## zinc-blende CdSe in F-43m, (110) surface, 4.4 Å film
DFT (PBE) results
ionization potential: 5.77 eV
observed: CdSe (phase not stated): ionisation energy 6.62 eV (single crystal, (110) face, 1x1 surface)

## B4 ZnO, (10-10) slab, film thickness 11.2 Å
DFT (PBEsol) results
ionization potential: 5.86 eV
observed: ionisation energy 7.82 eV ((10-10) face)

## Bi2O2Se in I4/mmm, (101) slab, film thickness 3.7 Å
DFT (PBE) results
ionization potential: 5.08 eV
observed: Bi2O2Se (I4/mmm): ionisation energy 5.1 eV (n-type, valence band level)

## zinc-blende GaP in F-43m, (110) slab, film thickness 7.7 Å
PBE+D4 results
ionization potential: 5.35 eV
observed: ionisation energy 5.95 eV ((110) face)

## Li2NbBiO6 in R-3, (11-20) slab, film thickness 10.4 Å
DFT (PBEsol) results
ionization potential: 7.19 eV

## anhydrite (CaSO4) in Cmcm, (001) surface, 10.5 Å film
r2SCAN+D3(BJ)-ATM results
ionization potential: 7.45 eV

## wurtzite AlSb in P63mc, (10-10) slab, film thickness 11.3 Å
SCAN results
ionization potential: 5.04 eV
observed: AlSb (phase not stated): ionisation energy 5.22 eV (photothreshold)

## ordered GeS0.5Se0.5 in P21/m, freestanding sheet, 2 ML
DFT-LDA results
ionization potential: 4.93 eV
observed: GeS0.5Se0.5 (alloy, Pnma): ionisation energy 5.6 eV (XPS)

## W2CO in P3m1, (11-20) slab, film thickness 7.3 Å
DFT (PBE) results
ionization potential: 4.63 eV

## cubic InN, (110) slab, film thickness 8.8 Å
DFT (PBE) results
ionization potential: 5.17 eV

## rhombohedral GeSe in R3m, freestanding sheet, 2 ML
HSE06@PBE results
remark: doubtful
ionization potential: 5.76 eV
observed: GeSe (orthorhombic (GeS-type, Pnma)): ionisation energy 5.47 eV (photoemission)

## MoO3-II in P21/m, freestanding sheet, 1-layer-thick film
DFT (PBEsol) results
ionization potential: 8.27 eV
observed: MoO3 (Pnma): ionisation energy 9.5 eV